Computed values

Within SG4, trigonal Mg5SrP4 (P-3m1, trigonal) is found to have a ΘD (elastic) of 440.0 K.
tetragonal NiCo3Fe2 (P4mm, tetragonal) was studied in r²SCAN+rVV10, where its heat of formation equals 0.0 eV/atom.
rhombohedral Al3In4NP6 (R3m, rhombohedral) was studied in SevenNet-0 (machine-learned potential), where its heat of formation equals -0.2 eV/atom.
tetragonal AlGa2MgCa (I-4m2, tetragonal) was studied in PBEsol, where its resistivity–mean free path product in the basal plane equals 16.49 10⁻¹⁶ Ω m², its ρ × λ parallel to the c axis equals 32.65 10⁻¹⁶ Ω m², its ν (Hill average) equals 0.198, its polycrystalline longitudinal elastic wave velocity vl equals 5.527 km s⁻¹, its polycrystalline shear wave velocity equals 3.392 km s⁻¹ and its ΘD (elastic) equals 406.8 K.
Within HSE06+BSE, trigonal K3HCl2 (P-3m1, trigonal) (same cell size and shape as Rb3HCl2) is found to have a binding energy E_bind of the lowest momentum-direct exciton of 1.538 eV, an optical gap (lowest bright exciton) of 3.168 eV and a refractive index at 589 nm including excitonic effects of 1.800.
tetragonal GaCu2BS4 (I-4, tetragonal) was studied in HSE06, where its theoretical E_gap equals 3.1 eV.
Within mBEEF, hexagonal Al5Mg (P-6m2, hexagonal) is found to have a volume per atom of 17 Å^3/atom.
Within HSE06, trigonal Cu2LuBaGe2 (P-3m1, trigonal) is found to have a D(E) averaged from about 0.2 eV below to about 0.2 eV above EF of 0.328 states/eV per atom.
Within r2SCAN, CdPb3Sn2Se6 (Pm) (at 3 GPa) (remark: doubtful: the gap is so narrow that the bands may be crossed or inverted) is found to have a theoretical minimum direct band gap of 0.124 eV.
monoclinic InSnRbBr4Cl2 (C2, monoclinic) was studied in r2SCAN, where its mean clamped-ion dielectric constant equals 3.173 and its polarization-averaged long-wavelength refractive index equals 1.781.
Hf2Sn (Cmmm) (+2% biaxial strain in the (100) plane) was studied in r2SCAN, where its volume per atom equals 22 Å^3/atom.
Within HSE06, rhombohedral WPd3Se5 (R3, rhombohedral) (remark: doubtful: it includes the strain energy of another functional's geometry) is found to have a heat of formation of 0.0 eV/atom.
rhombohedral MgPb3S2Se2 (R3m, rhombohedral) was studied in HSE06, where its theoretical minimum direct band gap equals 0.928 eV.
Within rVV10, monoclinic LuSbI6 (C2, monoclinic) (under biaxial strain of +1% in the (001) plane) is found to have a wavenumber of the lowest-lying optical phonon at the Brillouin zone centre (negative if imaginary) of 34.22 1/cm.
Ba3Sr3As4P2 (P-62m) was studied in HISS, where its theoretical E_gap equals 1.2 eV.
Within GFN1-xTB (tight binding), 2H-silicon carbide (P63mc, hexagonal) (under biaxial strain of +1.5% in the (11-20) plane, other dimensions fixed) is found to have an elastic strain energy of 7.855 meV/atom and a mean in-plane stress (negative in compression) of 7.216 GPa.
Within r2SCAN, trigonal Ti2HfGeC4 (P3m1, trigonal) (remark: without LO-TO splitting) is found to have a top zone-centre optical mode of 728 1/cm.
Within HSE06+BSE, triclinic LaTeO3F (P-1, triclinic) (uniaxial ε_[100] = +1%, ε⊥ = 0) (remark: doubtful) is found to have a binding energy E_bind of the lowest momentum-direct exciton of 1.267 eV, an optical gap (lowest bright exciton) of 3.886 eV and a refractive index at 589 nm including excitonic effects of 1.902.
In4SiO8 (C2/m) was studied in PBEsol, where its ΘD (elastic) equals 371.2 K.
tetragonal ZnLa2O2 (I4/mmm, tetragonal) was studied in PBEsol (remark: doubtful), where its ρ × λ parallel to the c axis equals 43.98 10⁻¹⁶ Ω m².
Within AFQMC, In2AlP2As (Cm) is found to have a cohesive energy per atom of 3.600 eV/atom.
Within HSE06, triclinic Bi3Ga3Te4Se2 (P-1, triclinic) (remark: doubtful: it includes the strain energy of another functional's geometry) is found to have an E_mix (ref. GaBiTe2 and GaBiSe2, both R-3m) of 8.082 meV/atom.
Within PBEsol, monoclinic GaCuAg (Cc, monoclinic) is found to have an average Ga-site bond length (12 nearest neighbors) of 2.739 angstrom.
cubic ZrLa3O (Pm-3m, cubic) was studied in HISS, where its theoretical E_gap equals 0.0 eV.
tetragonal MnBaPF (P4/nmm, tetragonal) was studied in WC, where its volume per atom equals 18 Å^3/atom. Measurements on MnBaPF (P4/nmm) find a volume of 20.75 Å³/atom (293 K, diffraction).
cubic InTlFr2Br6 (Fm-3m, cubic) was studied in HSE06, where its theoretical minimum direct band gap equals 3.360 eV and its directional harmonic mean hole mass ⟨1/mh*⟩⁻¹ equals 0.580 m_e.
Within PBEsol, trigonal Ga2Au2ScCa (P-3m1, trigonal) (at a pressure of 2 GPa) (remark: without LO-TO splitting) is found to have a top zone-centre optical mode of 232 1/cm.
monoclinic titanium tritelluride (P21/m, monoclinic) was studied in BEEF-vdW, where its heat of formation equals -0.5 eV/atom.
CsSnSb (R3m) was studied in HSE12s, where its theoretical minimum direct band gap equals 0.590 eV.
Within TPSS, cubic AgCdYCa (F-43m, cubic) is found to have a D(E) averaged from about 0.2 eV below to about 0.2 eV above EF of 0.738 states/eV per atom and a ⟨vF⟩ of 4.690 10⁵ m/s.
Within HSE06, tetragonal ordered Mg0.25Cd0.25Zn0.5 (I4/mmm, tetragonal) (remark: doubtful) is found to have a ⟨vF⟩ of 13.25 10⁵ m/s.
tetragonal ordered Ge0.25Si0.75C (P-4m2, tetragonal) was studied in LDA, where its volume per atom equals 10 Å^3/atom.